First-principles data

crystal; symmetry; system; method; remark; result; experiment
MnRu₄; R3̄m, #166; -; revTPSS; -; density of states within about 0.2 eV of the Fermi level 1.184 states/eV per atom; -
Fe₂GeN₄; Fd3̄m, #227; -; GGA-PBE; -; net moment 0.57 μB/atom; -
RuPdGeSi; P4mm; -; MACE-MPA-0 (machine-learned potential); -; volume 14.5 Å³/atom; -
Zn6CN2Te; Pmn21; +2.4% biaxial strain in the (100) plane; GGA-PBE; -; "hole mass (harmonic mean over directions) 1.423 m_e; energy relative to the unstrained cell 4.045 meV/atom; mean in-plane stress, positive in tension 1.380 GPa"; -
GaBP₂; P4̄m2, #115; -; GGA-PBEsol; -; "elastic constant C33 227.9 GPa; elastic constant C44 100.6 GPa"; -
Cs₂BaZrS₄; P3̄m1, #164; external pressure of 0.5 GPa; CHGNet 0.3.0 (machine-learned potential); -; volume 30.9 Å³/atom; -
MoVN₂; P4/mmm, #123; -; PET-OMAD-S (machine-learned potential); -; energy of formation -0.69 eV/atom; -
ordered Na₀.₅Li₀.₅IrO₂; P2/m, #10; ε_biax = -2.4% in the (010) plane; SevenNet-0 (machine-learned potential); -; volume 10.6 Å³/atom; -
SnSi7; P3m1; -2% biaxial strain in the (0001) plane; GGA-PBEsol; -; "density of states within about 0.2 eV of the Fermi level 0.122 states/eV per atom; energy relative to the unstrained cell 10.32 meV/atom; mean in-plane stress, positive in tension -3.966 GPa"; -
hafnium orthosilicate (HfSiO₄); P2₁, #4; -; TPSS; doubtful: it includes the strain energy of another functional's geometry; energy of formation -3.08 eV/atom; HfSiO4 (I41/amd): formation enthalpy = -2050 kJ/mol (powder, 298 K, drop solution calorimetry)
wurtzite GaN; P63mc; -; GGA-PBE; -; "lowest optical phonon at the zone centre (negative if imaginary) 136.2 cm⁻¹; mean electronic relative permittivity 6.016; long-wavelength refractive index (mean over directions) 2.453"; electronic permittivity = 5.35, refractive index = 2.6 (near the band-gap wavelength)
ordered Rb₀.₅K₀.₅Br₀.₅I₀.₅; P4/mmm, #123; ε_biax = +2.4% in the (001) plane; GGA-PBE; -; strain normal to the (001) plane -0.747 %; -
GeSi₂O₆; C2, #5; -; GGA-PBEsol; -; volume 13.0 Å³/atom; -
RuIrCo₂; C2/m, #12; under uniaxial strain of +0.8% in the [010] direction; DFT-LDA; -; net moment 0.64 μB/atom; -
ordered Hf₀.₂₅Zr₀.₅Ti₀.₂₅O₂; Pm, #6; ε_biax = +1.2% in the (001) plane; GGA-PBEsol; doubtful; hole mass (harmonic mean over directions) 1.676 m_e; -
CoNiAl₂; P2/m, #10; -; MACE-MPA-0 (machine-learned potential); without LO-TO splitting; top optical phonon 348 cm-1; -
α-PbO2; Pbcn; +2% biaxial strain in the (100) plane, other dimensions held; GGA-PBEsol; without LO-TO splitting; top optical phonon 564 cm-1; unstrained PbO2 (P42/mnm): highest zone-centre phonon = 653 cm⁻¹ (Raman)
nickel disilicide (NiSi₂); Fm3̄m, #225; -; GGA-PBE; -; "density 4.731 g/cm³; mean distance to the nearest neighbour 2.357 Å; lattice constant a 5.443 Å; mean distance from the Ni site to its 8 nearest neighbours 2.357 Å"; density = 4.83 g/cm³, a = 5.393 Å (CaF2 type)
Ga₅AlAsSb₅; Pmm2, #25; -; PET-OMat-S (machine-learned potential); -; volume 28.9 Å³/atom; -
Cr₃Nb₂WN₆; Cmmm, #65; using the Ti₃Nb₂WN₆ cell parameters; GGA-PBE; -; net moment 0.56 μB/atom; -
HfSi₂N₄; Cc, #9; external pressure of 6 GPa; GGA-PBEsol; -; calculated band gap 1.92 eV; -
ScCu₂GaO₄; P3̄1m, #162; -; MACE-MPA-0 (machine-learned potential); -; energy of formation -1.96 eV/atom; -
Sc₂InN₃; P3̄m1, #164; external pressure of 3 GPa; revPBE; -; volume 12.1 Å³/atom; -
Mg₂ZnO₃; P3̄m1, #164; ε_biax = +3% in the (0001) plane; DFT-LDA; -; mean electron mass 0.31 m_e; -